ordered NiSi₀.₇₅Ge₀.₂₅ (Pm, #6) was studied in DFT (PBE), where its volume equals 12.6 Å³ per atom.
MnFe2Al (I4/mmm) was studied in PET-OMat-S (machine-learned potential), where its volume equals 11.5 Å³ per atom.
Within DFT (LDA), BeMg₃Hg₃Se₇ (R3m, #160) is found to have a mass density of 5.791 g/cm3, an average distance from each atom to its closest neighbor of 2.498 Å, a lattice parameter a of 4.141 Å, a cell parameter along the c axis of 71.63 Å and an average distance from the Se site to its first coordination shell of 2.548 Å.
Within DFT (PBEsol), SnSi₂C₃ (P3m1, #156) ((0001)-plane biaxial strain: -3%, cell clamped out of plane) (remark: doubtful: the gap is so narrow that the bands may be crossed or inverted) is found to have a calculated smallest valence-to-conduction band gap at the same k-point of 1.726 eV.
ordered Si₀.₅Ge₀.₅ (P6₃/mmc, #194) was studied in DFT (LDA), where its volume equals 17.4 Å³ per atom.
TiO (P-62m) was studied in DFT (LDA), where its volume equals 9.8 Å³ per atom. In experiments on TiO (Fm-3m), the volume is 9.11 Å³/atom (diffraction).
Within optB88-vdW, ordered In₀.₅Ga₀.₅N (R3̄m, #166) (pressurized to 16 GPa) (remark: without LO-TO splitting) is found to have an ω_max(Γ) of 600 cm^-1.
Within DFT (PBEsol), Ca2Si2AsP2Cl3 (Cm) (remark: doubtful: the result may have an error that comes from the set-up or the analysis) is found to have an average distance from the Cl site to its first coordination shell of 2.704 Å.
Co₁₁Pd₃ (P3m1, #156) was studied in EAM (force field) (remark: without LO-TO splitting), where its ω_max(Γ) equals 309 cm^-1.
ordered Ga₀.₂₅Al₀.₇₅S (I4̄2m, #121) (pressurized to 7.5 GPa) was studied in rev-vdW-DF2, where its DOS near EF (about ±0.2 eV) equals 0.083 states/eV per atom.
ordered Ta₀.₁₂₅Nb₀.₈₇₅N (P2/m, #10) was studied in DFT (PBEsol), where its DOS near EF (about ±0.4 eV) equals 0.430 states/eV per atom.
Sn₄Ge₃ (C2/m, #12) (pressurized to 6 GPa) was studied in RPBE+SOC (remark: doubtful), where its DOS near EF (about ±0.2 eV) equals 0.459 states/eV per atom.
ScGaGeSiO7 (P1) was studied in DFT (r2SCAN), where its average electron effective mass equals 0.47 m_e.
Within MACE-MPA-0 (machine-learned potential), WTiO₄ (P2/c, #13) (remark: doubtful: it relaxed to a cell whose proportions differ from the given one's by over 8%) is found to have a volume of 11.4 Å³ per atom.
ZnSiO3 (Pnma) was studied in DFT (PBEsol), where its mass density equals 5.623 g/cm3, its average distance from each atom to its closest neighbor equals 1.840 Å, its lattice parameter a equals 4.927 Å, its lattice constant b equals 7.021 Å, its cell parameter along the c axis equals 4.830 Å and its shortest interatomic distance involving Zn equals 1.995 Å. Measurements on ZnSiO3 (amorphous) find a density of 3.86 g/cm³ (glass).
Ag₂Pb₃ (P3̄m1, #164) was studied in PBE+D3(BJ), where its lowest Γ-point phonon frequency excluding acoustic modes (imaginary reported as negative) equals 42.53 cm^-1.